First-principles data

Crystal & Space group & Case & Functional & Remark & Result \\
\hline
ZrTi2Ge & P42/n & (121) surface & r²SCAN & - & electron work function 4.0 eV \\
GdPd2Al3 & P6/mmm & - & r²SCAN & - & E$_{form}$ -0.9 eV atom⁻¹ \\
La23RhAl72 & P-6m2 & - & PBEsol & - & mass density 4.25 g/cm^3; E$_{compound}$ − E$_{competing}$ phases 46 meV per atom; density of states at the Fermi level 0.42 per eV per atom \\
calcite CaCO$_3$ & - & - & PBEsol ΔSCF, scaled to measurement & - & est. first 4f-to-5d transition energy of Ce(III) in absorption 3.83 eV \\
Gd$_2$OSe$_2$ & #62 & - & r²SCAN & - & net magnetic moment μ 0.0 μB/atom \\
hexagonal YGaO$_3$ & #185 & - & HSE06 with spin-orbit coupling where it matters, over all directions & - & average electron effective mass 0.41 mₑ \\
Be$_2$PbSiP$_4$ & #82 & - & r²SCAN & - & E$_{form}$ -0.2 eV atom⁻¹ \\
DyAgTe2 & P-421m & - & HSE06 & 4f levels left out & theoretical direct band gap 1.49 eV \\